First-principles data

According to PET-OMAD-S (machine-learned potential), BaRh4Sn6 (I-42m, #121) has a volume per atom of 21 Å³ per atom. At the r2SCAN+rVV10 level, CdCl2O2Pb2 (C2/m, #12) shows a volume per atom of 21 Å³ per atom. At the HSE06 hybrid DFT level, AgGaSe2O8 (C2/m) shows a volume per atom of 14 Å³ per atom. At the DFT (PBEsol) level, LiY3 (P63/mmc, #194) shows a volume per atom of 29 Å³ per atom. According to r2SCAN+rVV10, Co2PtRh (I-4m2, #119) has a volume per atom of 13 Å³ per atom. At the r2SCAN meta-GGA level, AgMgP (F-43m, #216) shows a volume per atom of 19 Å³ per atom. According to PET-OMAD-S (machine-learned potential), AsIn3NSb (Cm, #8) has a volume per atom of 25 Å³ per atom. At the DFT (PBEsol) level, Ag2Au2Ga (C2/c, #15) shows a volume per atom of 17 Å³ per atom. At the r2SCAN meta-GGA level, scheelite-type sodium perrhenate shows a volume per atom of 14 Å³ per atom. At the r2SCAN meta-GGA level, Fe2Pt (I41/amd, #141) shows a volume per atom of 13 Å³ per atom. At the DFT (PBEsol) level, CoRh4 (I4/mmm, #139) shows a volume per atom of 13 Å³ per atom. At the PET-OMat-S (machine-learned potential) level, Ru6TaTi5 (Immm, #71) shows a volume per atom of 15 Å³ per atom. At the DFT (PBEsol) level, stannite Cu2HgSnSe4 (I-42m) shows a volume per atom of 24 Å³ per atom. When it is measured, the volume is 24.25 Å³/atom (diffraction). At the PET-OMAD-S (machine-learned potential) level, InAl3P3Sb (R3m) shows a volume per atom of 24 Å³ per atom. According to EAM (force field), ordered Zr0.75Ti0.25Ni2 (Immm, #71) (remark: doubtful: it relaxed to a cell whose proportions differ from the given one's by over 8%) has a volume per atom of 14 Å³ per atom. At the PET-OMat-S (machine-learned potential) level, Mo2RhNi (P4/mmm) shows a volume per atom of 14 Å³ per atom. According to r2SCAN meta-GGA, InTa3 (P4/mmm, #123) has a volume per atom of 19 Å³ per atom. At the r2SCAN meta-GGA level, scheelite-type strontium tungstate shows a volume per atom of 15 Å³ per atom. At the r2SCAN meta-GGA level, Ag3BaCaO6Sr (Cm, #8) shows a volume per atom of 15 Å³ per atom. At the DFT (PBEsol) level, Nb4Co4SiGe3 (P-43m) shows a volume per atom of 15 Å³ per atom. According to r2SCAN meta-GGA, La2Cu4As3P (Amm2) has a volume per atom of 18 Å³ per atom. At the PET-MAD-S 1.6 (machine-learned potential) level, KS2Ti (R-3m, #166) shows a volume per atom of 20 Å³ per atom. At the HSE06 hybrid DFT level, ordered Sn0.5Ge0.5PtO4 (Immm, #71) shows a volume per atom of 11 Å³ per atom. At the DFT (PBEsol) level, NaCl-type plutonium monobismuthide (remark: not the ground state) shows a volume per atom of 31 Å³ per atom. According to r2SCAN meta-GGA, cubic boron arsenide (F-43m, #216) has a volume per atom of 14 Å³ per atom. Experiment gives it a volume of 13.63 Å³/atom (diffraction). At the BEEF-vdW level, C3SiTaW (Cm, #8) shows a volume per atom of 13 Å³ per atom. At the PET-OMat-S (machine-learned potential) level, Co2MgZr3 (P4/mmm, #123) shows a volume per atom of 18 Å³ per atom. At the optB88-vdW level, RuPdPtO6 (P312) shows a volume per atom of 12 Å³ per atom. At the DFT (PBEsol) level, AlMoSb (I4mm, #107) shows a volume per atom of 17 Å³ per atom. According to r2SCAN meta-GGA, Pd3Ti4V (P4/mmm, #123) has a volume per atom of 15 Å³ per atom. At the SevenNet-l3i5+D3(BJ) (machine-learned potential) level, AsO8SbSrZr (Cm, #8) shows a volume per atom of 16 Å³ per atom. According to rev-vdW-DF2, F3Ge3NO4 (R3, #146) has a volume per atom of 17 Å³ per atom.